DFT results

Task: estimate the PBE result for orthorhombic vanadium rhenium phosphide VRe3P4 in Pmm2, orthorhombic.
Answer: density of states within about 0.2 eV of the Fermi level 0.407 states/eV per atom

Q: What does PBEsol give for hexagonal close-packed Ta?
A: The density of states within about 0.2 eV of the Fermi level is 1.238 states/eV per atom.

Task: estimate the r2SCAN result for tetragonal Y-Rh-Zn compound Y2RhZn in P4/mmm, tetragonal (-1.5% biaxial strain parallel to (001)).
Answer: density of states within about 0.2 eV of the Fermi level 0.630 states/eV per atom

Task: estimate the PBEsol result for Cu2CdGeO4 in I4mm.
Answer: density of states within about 0.2 eV of the Fermi level 0.374 states/eV per atom

Task: estimate the PBE result for tetragonal Pd2GeSi in P4/mmm, tetragonal (under an applied pressure of 8 GPa).
Answer: density of states within about 0.2 eV of the Fermi level 0.419 states/eV per atom

Q: What does PBE give for monoclinic Fe-Ni compound Fe7Ni in C2/m, monoclinic (-2% biaxial strain parallel to (001))?
A: The density of states within about 0.2 eV of the Fermi level is 0.990 states/eV per atom, the spin polarisation near the Fermi level is 9.76 % and the largest spin moment on one atom is 2.202 μB.

Q: What does PBEsol give for Ge?
A: The density of states within about 0.2 eV of the Fermi level is 0.018 states/eV per atom, the shear modulus (Hill average) is 48.00 GPa, the Young's modulus (Hill average) is 116.3 GPa, the elastic constant C11 is 114.4 GPa, the elastic constant C12 is 43.67 GPa and the elastic constant C44 is 58.91 GPa.
When it is measured, the shear modulus is 55.7 GPa (isotropic average), the Young's modulus is 132 GPa, the C11 is 128.9 GPa (single crystal, 298 K), the C12 is 48.3 GPa (single crystal, 300 K) and the C44 is 67.1 GPa (single crystal, 298 K).

Q: What does PBE give for orthorhombic Ni-Ga-Bi compound Ni6GaBi in Pmm2, orthorhombic (+1.5% biaxial strain parallel to (010)) (remark: doubtful)?
A: The density of states within about 0.2 eV of the Fermi level is 0.829 states/eV per atom.

Task: estimate the revPBE result for cubic Fe-Mn-Sn compound FeMn2Sn in Fm-3m, cubic.
Answer: density of states within about 0.2 eV of the Fermi level 0.521 states/eV per atom, mean Fermi velocity 4.034 10⁵ m/s, spin polarisation near the Fermi level 19.70 % and largest spin moment on one atom 2.948 μB

Q: What does PBEsol give for Sn3As2 in Pn-3m (at 1.5 GPa) (remark: doubtful: the k-mesh, or the interpolation on it, may be too coarse)?
A: The density of states within about 0.2 eV of the Fermi level is 0.289 states/eV per atom.

Task: estimate the PBE result for hexagonal Ti-Al compound TiAl in P-6m2, hexagonal (under an applied pressure of 4 GPa).
Answer: density of states within about 0.2 eV of the Fermi level 1.198 states/eV per atom and mean Fermi velocity 3.019 10⁵ m/s

Q: What does PBEsol give for orthorhombic Nb-V compound NbV in Cmmm, orthorhombic ((010)-plane biaxial strain: +2.4%, cell clamped out of plane)?
A: The density of states within about 0.2 eV of the Fermi level is 1.710 states/eV per atom, the mean Fermi velocity is 3.840 10⁵ m/s and the mean in-plane stress, positive in tension is 8.362 GPa.

Task: estimate the PBEsol result for rock-salt TiC.
Answer: density of states within about 0.2 eV of the Fermi level 0.151 states/eV per atom, mean Fermi velocity 5.590 10⁵ m/s, shear modulus (Hill average) 191.8 GPa, Young's modulus (Hill average) 465.4 GPa, elastic constant C11 565.6 GPa and elastic constant C12 123.2 GPa
Experimentally, it has a shear modulus of 182 GPa (cubic, polycrystal, 293 K), a Young's modulus of 448 GPa (298 K), a C11 of 500 GPa (cubic, single crystal, 298 K) and a C12 of 113 GPa.

Task: estimate the PBEsol result for GeSi5C2 in R3m (-1% biaxial strain in the (0001) plane).
Answer: density of states within about 0.2 eV of the Fermi level 0.260 states/eV per atom and mean in-plane stress, positive in tension -2.340 GPa

Q: What does WC give for rhombohedral silver iron oxide AgFeO2 in R-3m, rhombohedral?
A: The density of states within about 0.2 eV of the Fermi level is 0.838 states/eV per atom, the mean Fermi velocity is 1.198 10⁵ m/s, the spin polarisation near the Fermi level is -90.59 % and the largest spin moment on one atom is 1.004 μB.

Task: estimate the rev-vdW-DF2 result for monoclinic Ta-W-Mo compound TaW5Mo2 in Pm, monoclinic (-1% biaxial strain parallel to (010)).
Answer: density of states within about 0.2 eV of the Fermi level 0.453 states/eV per atom

Task: estimate the PBEsol result for trigonal Co3NiSiPb in P3m1, trigonal (-1.5% strain along the [0001] axis, no transverse cell relaxation).
Answer: density of states within about 0.2 eV of the Fermi level 1.215 states/eV per atom, spin polarisation near the Fermi level -40.15 %, largest spin moment on one atom 0.753 μB, energy relative to the unstrained cell 1.307 meV/atom and uniaxial stress, positive in tension -1.645 GPa

Q: What does PBEsol+SOC give for hexagonal close-packed Ti?
A: The density of states within about 0.2 eV of the Fermi level is 1.071 states/eV per atom and the mean Fermi velocity is 2.728 10⁵ m/s.

Task: estimate the PBE result for hexagonal tungsten tin selenide WSnSe4 in P-6m2, hexagonal (-1.2% biaxial strain parallel to (0001)).
Answer: density of states within about 0.2 eV of the Fermi level 0.356 states/eV per atom

Task: estimate the rSCAN result for hexagonal Ta-W-Co compound TaWCo6 in P-6m2, hexagonal (+0.75% biaxial strain parallel to (0001)).
Answer: density of states within about 0.2 eV of the Fermi level 0.876 states/eV per atom

Task: estimate the PBE result for hexagonal thallium selenide TlSe in P63/mmc, hexagonal (-0.5% biaxial strain parallel to (0001)).
Answer: density of states within about 0.2 eV of the Fermi level 0.537 states/eV per atom, mean Fermi velocity 5.417 10⁵ m/s, energy relative to the unstrained cell 0.266 meV/atom and mean in-plane stress, positive in tension -0.287 GPa

Q: What does PBE+D3 give for NaBi in P4/mmm?
A: The density of states within about 0.2 eV of the Fermi level is 0.358 states/eV per atom and the mean Fermi velocity is 11.07 10⁵ m/s.

Task: estimate the PBEsol result for orthorhombic scandium ruthenium carbide Sc3RuC4 in Immm, orthorhombic (-3% biaxial strain parallel to (001)).
Answer: density of states within about 0.2 eV of the Fermi level 0.337 states/eV per atom and mean in-plane stress, positive in tension -14.37 GPa

Q: What does r2SCAN give for trigonal La-Au-Mg-Sn compound La2Au2MgSn in P3m1, trigonal (in the unit cell of Y2Au2MgSn)?
A: The density of states within about 0.2 eV of the Fermi level is 0.942 states/eV per atom.